Computed values

Task: estimate the MACE-MPA-0 (machine-learned potential) result for zinc-blende CdSe (F-43m) (-1% biaxial strain in the (001) plane).
Answer: cell volume per atom 30.1 Å^3/atom
As measured, unstrained CdSe (P63mc) has a volume of 28.05 Å³/atom (diffraction).

Task: estimate the r²SCAN+D3(BJ) result for zincblende BP (F4̄3m, No. 216).
Answer: cell volume per atom 11.5 Å^3/atom
In the lab, it shows a volume of 11.68 Å³/atom (diffraction).

Q: What does DFT (PBE) give for Zr₃Co₈Al (R3m, No. 160)?
A: The cell volume per atom is 13.3 Å^3/atom.

Q: What does SevenNet-0 (machine-learned potential) give for Ga₂AlP₃ (P3m1, No. 156)?
A: The cell volume per atom is 20.9 Å^3/atom.

Task: estimate the DFT (PBEsol) result for Ba₂Hf₂P₃Cl₃ (P6̄m2, No. 187) (-1.5% biaxial strain in the (0001) plane).
Answer: cell volume per atom 23.2 Å^3/atom

Q: What does PET-OMAD-S+D3(BJ) (machine-learned potential) give for SeO2 (Pmc21)?
A: The cell volume per atom is 13.5 Å^3/atom.
As measured, SeO2 (P42/mbc) has a volume of 14.58 Å³/atom (139 K, diffraction).

Q: What does PET-OMat-S (machine-learned potential) give for TiMoN₂ (P6₃/mmc, No. 194)?
A: The cell volume per atom is 9.9 Å^3/atom.

Q: What does DFT (PBEsol) give for La2Ru6SiGe3 (P-6m2) (-2.4% biaxial strain in the (0001) plane)?
A: The cell volume per atom is 16.5 Å^3/atom.

Task: estimate the r2SCAN meta-GGA result for AgHgH3 (Pm-3m).
Answer: cell volume per atom 11.8 Å^3/atom

Q: What does PET-MAD-S 1.6 (machine-learned potential) give for nickeline (NiAs)?
A: The cell volume per atom is 14.0 Å^3/atom.
Experiment gives it a volume of 14.07 Å³/atom (diffraction).

Task: estimate the MACE-MPA-0 (machine-learned potential) result for CoPt₇Ni₆ (C2/m, No. 12).
Answer: cell volume per atom 13.4 Å^3/atom

Q: What does CHGNet 0.3.0+D3(BJ) (machine-learned potential) give for YScAlN3 (I4mm)?
A: The cell volume per atom is 11.7 Å^3/atom.

Q: What does DFT-LDA give for LaAlO3 (P3m1)?
A: The cell volume per atom is 12.8 Å^3/atom.
In experiments on LaAlO3 (Pm-3m), the volume is 11.11 Å³/atom (diffraction).

Q: What does DFT (PBE) give for PtNi₇Si₈ (Cm, No. 8) (-3% uniaxial strain along [010])?
A: The cell volume per atom is 12.6 Å^3/atom.

Task: estimate the r²SCAN+rVV10 result for NiAs-type NiTe (P63/mmc).
Answer: cell volume per atom 18.1 Å^3/atom
When NiTe (P63/mmc) is measured, the volume is 18.15 Å³/atom (diffraction).

Q: What does DFT (PBEsol) give for MnP-type CrP (Pnma)?
A: The cell volume per atom is 11.7 Å^3/atom.
When CrP (Pnma) is measured, the volume is 12.47 Å³/atom (diffraction).